Simulation summary

1T-SnSe$_{2}$ by r²SCAN+rVV10 → V/N 26.3 A^3/atom [experiment: volume 25.74 Å³/atom (diffraction)]
Mn$_{8}$Ge (Fmmm) by DFT (r2SCAN) → V/N 14.8 A^3/atom
CsMgAlF$_{6}$ (Imma) by r²SCAN+rVV10 → V/N 13.9 A^3/atom
ordered Cd$_{0.75}$Zn$_{0.25}$Se (I$\bar{4}$2m) by hybrid DFT (HSE06) → V/N 27.4 A^3/atom
Hf$_{6}$RePb$_{2}$ (P$\bar{6}$2m) by r²SCAN+rVV10 → V/N 21.7 A^3/atom
AuAsS (Pca2$_{1}$) by rev-vdW-DF2 → V/N 22.1 A^3/atom
CuMg7O8 (P4/mmm) by r²SCAN+U → V/N 9.3 A^3/atom
MgRhBi (Pnma) by r²SCAN+rVV10 → V/N 20.8 A^3/atom